DFT results

PET-OMAD-S (machine-learned potential) run on Ba2Bi (space group #139), -1% biaxial strain in the (001) plane finished: energy difference ΔE with respect to the unstrained lattice = 1.078 meV per atom, ⟨σ_∥⟩ (tension positive) = -0.407 GPa
r2SCAN run on Nb2Se3Te, 2D slab finished: theoretical band gap = 0.0 eV
r2SCAN run on pyrite-type GeO2 finished: bulk elastic modulus = 281 GPa; vs measured: GeO2 (rutile, P42/mnm): bulk modulus = 258 GPa (K' fixed at 7)
HSE06 run on Al4PN3 (space group #215) (remark: doubtful: the step to a band edge, which was taken from another method's bands, may not hold here) finished: theoretical smallest direct gap = 0.626 eV
PBEsol run on B2 PdMn (space group #221) (remark: not the ground state) finished: calculated density = 9.254 g/cm3, average nearest-neighbor distance = 2.659 angstrom, a-axis lattice constant = 3.071 angstrom, mean distance between the manganese site and the 8 closest atoms = 2.659 angstrom; vs measured: a = 3.16 Å (β, CsCl type, approximate)
PBE run on TaNbV2O10 (space group #6), +1% uniaxial strain along [010] finished: a-axis lattice constant = 4.018 angstrom, lattice constant b = 3.771 angstrom, c = 12.39 angstrom, calculated density = 4.739 g/cm3, average nearest-neighbor distance = 1.792 angstrom, shortest Ta nearest-neighbour distance = 1.837 angstrom
LDA run on A15 Mo3Ga (space group #223), +2% biaxial strain in the (001) plane, other dimensions held finished: theoretical band gap = 0.0 eV; vs measured: unstrained Mo3Ga (A15, Pm-3n): band gap = 0 eV (a metal, no gap)
PBE run on In2NAs (space group #156), +1% biaxial strain in the (0001) plane, other dimensions held finished: theoretical band gap = 0.0 eV
PET-OMat-S (machine-learned potential) run on B2 AgZn finished: atomic volume = 16 Å3/atom; vs measured: volume = 15.72 Å³/atom (diffraction)
MACE-MPA-0 (machine-learned potential) run on Ag2CdSiSe4 (space group #42) finished: atomic volume = 27 Å3/atom
PBEsol run on ScAl3O6 (space group R3), +3.6% uniaxial strain along [0001] finished: lowest ω_opt(Γ) (< 0 if imaginary) = 231.3 cm-1
r2SCAN run on InAlN2 (space group #187), at 8 GPa finished: a-axis lattice constant = 3.520 angstrom, c = 4.509 angstrom, calculated density = 5.828 g/cm3, average nearest-neighbor distance = 2.032 angstrom, shortest In nearest-neighbour distance = 2.032 angstrom, d_max from In to its first coordination shell = 2.032 angstrom
r2SCAN run on MnCo2TiF10 (space group #14) finished: net spin moment = 0.1 μB per atom
WC run on CaCdSbI (space group Pmm2), at 1 GPa finished: theoretical smallest direct gap = 1.280 eV
PBEsol run on α-quartz SiO2, +2.4% biaxial strain in the (0001) plane finished: lattice strain perpendicular to the (0001) planes = -0.316 %
PBEsol run on ZrTaWSi6 (space group #3), +1.5% uniaxial strain along [010] finished: D(E) averaged from about 0.2 eV below to about 0.2 eV above E_F = 0.311 states/eV per atom, energy difference ΔE with respect to the unstrained lattice = 4.285 meV per atom, σ (uniaxial, tension positive) = 6.083 GPa